MgNi3C in Pm-3m / r2SCAN meta-GGA / unit-cell edge length a: 3.784 angstrom; vs measured: a = 3.812 Å (powder)
pyrite FeS2 / r²SCANh / theoretical direct gap Eg^dir: 2.18 eV
double perovskite Sr2YTaO6 / HSEsol (remark: of the electrons alone, at long wavelengths) / refractive index: 1.97 / birefringence Δn: 0.00955
Ni2 Sc1 in #227 / HSE06 hybrid DFT / mean atomic volume: 13.6 Å³/atom; vs measured: volume 13.72 Å³/atom (diffraction)
β-HfB2O5 / DFT (PBE) / polycrystalline shear modulus G: 133 GPa / isotropic Young's modulus: 332 GPa / polycrystalline Poisson's ratio ν: 0.246 / single-crystal elastic constant C11: 382 GPa / single-crystal elastic constant C12: 132 GPa / single-crystal elastic constant C13: 98.4 GPa
cubic NaClO3, at the r2SCAN geometry / RPA (remark: on PBEsol's orbitals, and not r²SCAN's) / B0: 32 GPa; vs measured: bulk modulus 25.6 GPa (single crystal, 298 K, from single-crystal elastic constants)
As1 Na1 S2 in #14 / revTPSS / unit-cell edge length a: 5.877 angstrom / unit-cell parameter b: 11.578 angstrom / lattice parameter c: 5.598 angstrom / unit-cell angle β: 90.69 deg
Nb4AlC3 MAX phase / r²SCAN0 / mean atomic volume: 12.8 Å³/atom
rock-salt AgCl in #225 / PBE+D3 / single-crystal elastic constant C33: 71.6 GPa / single-crystal elastic constant C44: 4.6 GPa / single-crystal elastic constant C66: 4.6 GPa; vs measured: C44 6.2 GPa (295 K)
B1 Fe1 O4 Pb1 in #62 / PBE+U / theoretical direct gap Eg^dir: 2.09 eV
c-Si / vdW-DF-cx / mean atomic volume: 20.2 Å³/atom; vs measured: volume 20.02 Å³/atom (298 K, diffraction)
Sr3Cu2Sc2O5S2 in I4/mmm / LAK / formation energy per atom: -2.64 eV per atom